Simulation summary

Compound	Space group	Case	measured	Method	Remark	Result
Sb2Se3	Pnma, #62	-	volume 26.92 Å³/atom (diffraction)	MACE-MPA-0+D3(BJ) (machine-learned potential)	-	mean atomic volume 27 A^3/atom
GeSi3	C2/m	at 1 GPa	-	PET-OMat-S (machine-learned potential)	-	lowest zone-center optical phonon frequency (negative if imaginary) 90.59 1/cm
Al2SbBi	Pm, #6	Pm-ordered, unlike-pair fraction 44%	-	PET-OMat-S (machine-learned potential)	-	mean atomic volume 32 A^3/atom
NbWSe4	C2/m, #12	+2% biaxial strain parallel to (100)	-	PBE+D3(BJ)	-	mean atomic volume 21 A^3/atom
Cu4NH	P-43m, #215	-	-	PET-OMat-S (machine-learned potential)	-	mean atomic volume 11 A^3/atom
NaLaBiI	P4/mmm, #123	-	-	PBE	without LO-TO splitting	maximum zone-center phonon frequency (no LO-TO splitting) 113 1/cm
AgInSe2	R-3m, #166	-	-	r2SCAN	-	average DOS within approximately ±0.2 eV of the Fermi level 0.215 states/eV per atom; Fermi velocity averaged over the Fermi surface 3.658 10⁵ m/s; relative total energy (I-42d phase taken as zero) 68.41 meV/atom
SnCdSSe	R3m, #160	fixed SnGeSSe cell	-	LDA	without LO-TO splitting	maximum zone-center phonon frequency (no LO-TO splitting) 195 1/cm